DFT results

According to GGA-PBEsol, LiScSTe [P3m1] (on the lattice of LiLuSTe) has a lowest optical phonon at the zone centre (negative if imaginary) of 105.8 cm⁻¹.
According to r²SCAN, Sc$_4$SnO$_8$ [C2/m] (remark: without LO-TO splitting) has a highest zone-center phonon of 693 cm-1.
At the MACE-MPA-0 (machine-learned potential) level, BaAu$_2$SnS$_2$Se$_2$ [C2] shows a volume of 29.8 Å³/atom.
At the MS-PBEl level, Mg$_2$Zr$_3$Cu [P4/mmm] (remark: doubtful: it includes the strain energy of another functional's geometry) shows a formation energy of 0.02 eV/atom.
In experiments on MgZn2O3 (alloy, P63mc), the band gap is 3.99 eV (film, optical transmission). According to HSE, MgZn$_2$O$_3$ [I$\bar{4}$m2] has a calculated smallest direct gap of 3.167 eV.
According to HSE, Ba$_4$As$_2$HBr [R$\bar{3}$m] ((0001) biaxial strain, ε$_∥$ = +3%, ε$_⊥$ = 0) has a calculated smallest direct gap of 2.090 eV, an energy relative to the unstrained cell of 12.55 meV/atom and a mean in-plane stress, positive in tension of 1.768 GPa.
At the HSE level, W$_2$VC$_2$Si [Amm2] (remark: doubtful: it includes the strain energy of another functional's geometry) shows a formation energy of -0.10 eV/atom.
According to r²SCAN, Rb$_2$Ag$_2$SeTe [P$\bar{6}$m2] has a volume of 32.1 Å³/atom.
At the r2SCAN+D3(BJ) level, MgHgS$_2$ [R$\bar{3}$m] shows a calculated smallest direct gap of 2.376 eV.
Measurements on InAs (F-43m) find a volume of 27.79 Å³/atom (diffraction). According to r2SCAN+D3(BJ), rock-salt InAs [Fm-3m] has a volume of 22.5 Å³/atom.
According to GW (G0W0@r2SCAN), CdZnTe$_2$ [Pmm2] (+2% equibiaxial strain in (001)) has a calculated smallest direct gap of 1.801 eV.
According to MACE-MPA-0 (machine-learned potential), Ti$_6$GaC [R$\bar{3}$] has a formation energy of -0.36 eV/atom.